Simulation summary

When a (100)-oriented surface of ordered ZrIn₀.₅Al₀.₅ (I4/mmm) (film 8.6 angstroms in thickness) is calculated with PET-OMat-S (machine-learned potential), the surface formation energy is 1.26 J/m².
We ran r²SCAN on iridium substituting for platinum in BaMgPt₂Zn (I4̄m2) (site fraction 1/10) and found that its D(E) averaged from about 0.4 eV below to about 0.4 eV above EF is 0.337 states/eV per atom.
When a neutral Te vacancy (next to 2 Ti and 1 Zr) in a sheet of Zr2TiTe6 (27-atom cell) is calculated with HSE, the D(E) averaged from about 0.4 eV below to about 0.4 eV above EF is 0.320 states/eV per atom.
We ran GGA-PBEsol on a (001)-oriented surface of RuAsSe (P2₁) (film 8.5 angstroms in thickness) and found that its vacuum work function is 4.89 eV.
We ran r²SCAN on chlorine substituting for oxygen (next to 2 Bi and 1 In) in InBiO₄ (Cmmm) (site fraction 1/16) and found that its substitution energy is 1.16 eV.
When MnNiP (P4/nmm) is calculated with r²SCAN+rVV10, the volume is 12.3 Å3/atom.
We ran r²SCAN+rVV10+SOC on Y₅Sc₄Rh₄ (I4/m) (remark: doubtful: it includes the strain energy of another functional's geometry) and found that its enthalpy of formation is -0.62 eV per atom.
We ran vdW-DF3-opt1 on a neutral vacant rhodium site in Hf₃Rh₂NiGa₃ (P31m) (27-atom supercell) and found that its D(E) averaged from about 0.4 eV below to about 0.4 eV above EF is 0.549 states/eV per atom.
When NaLiTiTeO₆ (R3) is calculated with r²SCAN, the volume is 11.6 Å3/atom.
When neutral antisite indium on the palladium sublattice in PdNi₂InSb (P3m1) (30-site supercell, all Δμ = 0 relative to the elemental phases) is calculated with HSE (remark: doubtful: it includes the strain energy of another functional's geometry), the formation energy E_f is 0.52 eV.
We ran PET-OMAD-S (machine-learned potential) on Ag₃AuSe₂ (R32) and found that its volume is 21.3 Å3/atom. In experiments on Ag3AuSe2 (I4132), the volume is 20.62 Å³/atom (diffraction).
We ran optB88-vdW on LaPtPdAl₂ (P4/nmm) and found that its D(E) averaged from about 0.2 eV below to about 0.2 eV above EF is 0.720 states/eV per atom.
We ran r²SCAN on a neutral Y-on-Ga antisite in YPt3Ga4 (P4/mmm) (32-atom cell) and found that its average nearest-neighbor outward relaxation at the defect site is 0.171 Å and its maximum host-atom displacement Δr_max is 0.233 Å.
We ran optPBE-vdW on ordered Sc₃Ga₀.₂₅Al₀.₇₅ (P4/mmm) and found that its D(E) averaged from about 0.4 eV below to about 0.4 eV above EF is 1.327 states/eV per atom.
We ran r²SCAN on Mg2Ge2PSb3 (C2) and found that its enthalpy of formation is -0.18 eV per atom.
We ran GGA-PBEsol on a (100)-oriented surface of ordered Sc₀.₄In₀.₄Ga₀.₂N (C2/m) (film 13.8 angstroms in thickness) and found that its surface formation energy is 2.62 J/m².
When a (001)-oriented surface of ordered Mg₀.₅Zn₀.₅SiO₃ (C2/c) (film 7.4 angstroms in thickness) is calculated with r²SCAN+D3(BJ), the E_vac − E_VBM is 6.56 eV.
We ran r²SCAN on Ba₂Al (I4/mmm) and found that its a-axis lattice constant is 4.253 Å and its c-axis lattice parameter is 15.15 Å.
When a (101̄0)-oriented surface of Mo₂Zn (P3̄m1) (film 19.1 angstroms in thickness) is calculated with MS1, the vacuum work function is 3.89 eV.
When the (100) surface of stannite Ag2CdGeSe4 (I-42m) (11.7 Å film) is calculated with PET-OMAD-S (machine-learned potential), the surface formation energy is 0.51 J/m².
When a (001)-oriented surface of MnP-type PtSi (film 5.9 angstroms in thickness) is calculated with LDA, the D(E) averaged from about 0.2 eV below to about 0.2 eV above EF is 0.539 states/eV per atom.
We ran B3LYP on Ba₂BiTaO₆ (C2/m) and found that its calculated width of the largest electronic gap close to EF is 3.986 eV and its calculated highest occupied to lowest unoccupied eigenvalue gap is 3.986 eV. When Ba2BiTaO6 (R-3) is measured, the band gap is 3.2 eV (film, 40 nm, optical absorption).
We ran r²SCAN on neutral antisite copper on the tin sublattice in Ag₂CuSnSe₄ (I4̄) (32-atom supercell) and found that its D(E) averaged from about 0.4 eV below to about 0.4 eV above EF is 0.594 states/eV per atom.
When arsenic substituting for iron in L21 FeCo₂Ge (site fraction 1/8) is calculated with GGA-PBEsol, the D(E) averaged from about 0.4 eV below to about 0.4 eV above EF is 1.129 states/eV per atom, the spin polarisation in the vicinity of the Fermi level is -65.61 %, the total magnetic moment per cell is 40.29 Bohr magnetons and the largest local magnetic moment (spin contribution) is 2.844 Bohr magnetons.
When HfNbAu (P4/nmm) is calculated with HSE, the calculated bandgap is 0.00 eV.
We ran SevenNet-l3i5 (machine-learned potential) on Hf₃Ni₂Si₄ (C2/m) and found that its enthalpy of formation is -0.80 eV per atom.
We ran r²SCAN+rVV10 on neutral antisite selenium on the copper sublattice (next to 1 Cu, 2 S, 2 Se and 2 Zr) in Cu₂ZrSSeTe (P1̄) (24-site supercell, all Δμ = 0 relative to the elemental phases) and found that its formation energy E_f is 1.76 eV.
When Zn substituting for Bi in Bi2O2Se (I4/mmm) (1 in 10) is calculated with PBEsol+D3 (remark: doubtful: a missing or small moment may come from starting with too little spin, or none), the calculated width of the largest electronic gap close to EF is 0.690 eV.
We ran HISS on the (10-11) surface of Co2Sb3 (R-3c) (10.5 Å film) (remark: doubtful: it includes the strain energy of another functional's geometry) and found that its surface formation energy is 1.41 J/m².
When a (010)-oriented surface of ordered In₀.₂₅Ga₀.₂₅Al₀.₅P₀.₅Sb₀.₅ (Cm) (film 10.4 angstroms in thickness) is calculated with r²SCAN, the EA is 3.80 eV.
We ran SG4 on CsLaTe₂ (R3m) and found that its electron effective mass is 0.64 m0.
When YSc₅S₆ (C2/m) is calculated with r²SCAN+SOC, the D(E) averaged from about 0.4 eV below to about 0.4 eV above EF is 0.521 states/eV per atom.